[PBE+D3(BJ)] diantimony trisulfide (Sb2S3) (R-3m): lattice constant a = 3.883 Å, unit-cell parameter c = 27.16 Å, density = 4.771 g/cc, mean nearest-neighbor separation = 2.707 Å, shortest S–X distance (X in the first shell) = 2.665 Å, first-shell S bond distance (max.) = 2.872 Å; vs experiment: Sb2S3 (stibnite, Pnma): density = 4.56 g/cm³
[PET-OMat-S (machine-learned potential)] NaNCO (R3m), uniaxial strain ∥ [0001]: +1.6%: volume = 15 Å3/atom; vs experiment: unstrained NaNCO (R3m): volume = 13.93 Å³/atom (diffraction)
[RPBE] beta-Si3N4 (P63/m), -2.4% biaxial strain in the (0001) plane: average ε∞ = 4.196; vs experiment: unstrained Si3N4 (P63/m): electronic permittivity = 4
[HSE06@PBE] fluorite cadmium difluoride, biaxial ε∥ = -2.4%, (001) plane: calculated Eg = 5.2 eV; vs experiment: unstrained CdF2 (Fm-3m): band gap = 8.0 eV (approximate value)